* TlSbSeS [P-1, no. 2]: r2SCAN+rVV10 calculated minimum direct band gap 1.14 eV, bandgap calculated with spin–orbit coupling (SOC) 0.90 eV
* Sr2MgZrS5 [Cmc21, no. 36]: HSE06 calculated minimum direct band gap 2.15 eV, bandgap calculated with spin–orbit coupling (SOC) 2.07 eV
* TlPd2Se3 [P-3m1, no. 164]: HSE06 calculated minimum direct band gap 0.67 eV, bandgap calculated with spin–orbit coupling (SOC) 0.49 eV, calculated lowest direct bandgap including spin-orbit interaction 0.61 eV
* InNb4Te8 [Imm2, no. 44]: r2SCAN+rVV10 calculated minimum direct band gap 0.19 eV, bandgap calculated with spin–orbit coupling (SOC) 0.17 eV
* yellow-phase CsSnI3 [Pnma]: HSE06 calculated minimum direct band gap 2.76 eV, bandgap calculated with spin–orbit coupling (SOC) 2.52 eV, calculated lowest direct bandgap including spin-orbit interaction 2.57 eV
* elpasolite Cs2NaYBr6 [Fm-3m, no. 225]: HSE06 calculated minimum direct band gap 5.45 eV, bandgap calculated with spin–orbit coupling (SOC) 5.33 eV, calculated lowest direct bandgap including spin-orbit interaction 5.33 eV
* C12H10O2PbS2 [P21/c, no. 14]: HSE06 calculated minimum direct band gap 2.13 eV, bandgap calculated with spin–orbit coupling (SOC) 1.59 eV, calculated lowest direct bandgap including spin-orbit interaction 1.85 eV
* Cs3LiTh2S6 [C2/m, no. 12]: HSE06 calculated minimum direct band gap 3.64 eV, bandgap calculated with spin–orbit coupling (SOC) 3.55 eV, calculated lowest direct bandgap including spin-orbit interaction 3.60 eV
* LaVO4 [P4/nbm, no. 125]: r2SCAN calculated minimum direct band gap 2.97 eV
* OsSbS [P21/c]: HSE06 calculated minimum direct band gap 2.04 eV, bandgap calculated with spin–orbit coupling (SOC) 1.81 eV, calculated lowest direct bandgap including spin-orbit interaction 1.92 eV; vs observed: band gap 1.2 eV (powder, 300 K, handbook value)
* Li3SbS4 [Pmn21, no. 31]: HSE06 calculated minimum direct band gap 3.42 eV, bandgap calculated with spin–orbit coupling (SOC) 3.34 eV, calculated lowest direct bandgap including spin-orbit interaction 3.40 eV
* CdBeSe2 [P-4m2, no. 115]: HSE06 calculated minimum direct band gap 2.47 eV, bandgap calculated with spin–orbit coupling (SOC) 2.34 eV, calculated lowest direct bandgap including spin-orbit interaction 2.34 eV
* Na3Tm2BiTe6 [C2/m, no. 12]: HSE06 (remark: 4f levels left out) calculated minimum direct band gap 2.77 eV
* MnSn2Se3 [Pnma, no. 62]: HSE06 calculated minimum direct band gap 0.82 eV, bandgap calculated with spin–orbit coupling (SOC) 0.79 eV
* Ba2MnZrSe5 [Cmc21]: HSE06 calculated minimum direct band gap 1.39 eV
* Rb3Sc2CrS6 [C2/m, no. 12]: r2SCAN calculated minimum direct band gap 2.13 eV
* Rb2NiPd2O6 [C2/m, no. 12]: HSE06 calculated minimum direct band gap 2.75 eV
* Ti(SeO3)2 [R3, no. 146]: HSE06 calculated minimum direct band gap 4.11 eV, bandgap calculated with spin–orbit coupling (SOC) 3.78 eV
* K3Sb2(NO3)2F7 [C2/m]: HSE06 calculated minimum direct band gap 4.96 eV, bandgap calculated with spin–orbit coupling (SOC) 4.94 eV, calculated lowest direct bandgap including spin-orbit interaction 4.96 eV
* Rb2Te [P63/mmc, no. 194]: HSE06 calculated minimum direct band gap 2.27 eV, bandgap calculated with spin–orbit coupling (SOC) 2.15 eV, calculated lowest direct bandgap including spin-orbit interaction 2.15 eV; vs observed: Rb2Te (phase not stated): band gap 3.3 eV
* C19H16FN3O [P-1]: r2SCAN+rVV10 calculated minimum direct band gap 2.70 eV
* NaMn2InCl6 [C2/c, no. 15]: r2SCAN+U+rVV10 calculated minimum direct band gap 2.88 eV
* HfZrSeS5 [Pm, no. 6]: HSE06 calculated minimum direct band gap 1.88 eV, bandgap calculated with spin–orbit coupling (SOC) 1.75 eV, calculated lowest direct bandgap including spin-orbit interaction 1.86 eV
* 6H-perovskite Ba3GdRu2O9: HSE06 calculated minimum direct band gap 1.55 eV
* CeMoO4Cl [Pc, no. 7]: r2SCAN+U calculated minimum direct band gap 1.29 eV
* C14H14Br4O5 [P-1, no. 2]: r2SCAN+rVV10 calculated minimum direct band gap 3.79 eV
* Rb2Li2HfSe4 [C2/m, no. 12]: HSE06 calculated minimum direct band gap 1.87 eV, bandgap calculated with spin–orbit coupling (SOC) 1.78 eV, calculated lowest direct bandgap including spin-orbit interaction 1.78 eV
* RuO4 [P-43n]: HSE06 calculated minimum direct band gap 3.56 eV, bandgap calculated with spin–orbit coupling (SOC) 3.55 eV
* hexagonal YGaO3 [P63cm, no. 185]: GW (G₀W₀@r2SCAN) calculated minimum direct band gap 5.36 eV, QP weight at the VBM 0.78, quasiparticle renormalization factor Z at the CBM 0.84, bandgap calculated with spin–orbit coupling (SOC) 5.36 eV, calculated lowest direct bandgap including spin-orbit interaction 5.36 eV
* Cs5TlBr6 [C2/m]: HSE06 calculated minimum direct band gap 5.22 eV, bandgap calculated with spin–orbit coupling (SOC) 4.81 eV, calculated lowest direct bandgap including spin-orbit interaction 4.81 eV
* GaWMoO6 [Pc, no. 7]: HSE06 calculated minimum direct band gap 1.22 eV
* C21H14BrFO2S [P-1, no. 2]: HSE06 calculated minimum direct band gap 3.30 eV, bandgap calculated with spin–orbit coupling (SOC) 3.30 eV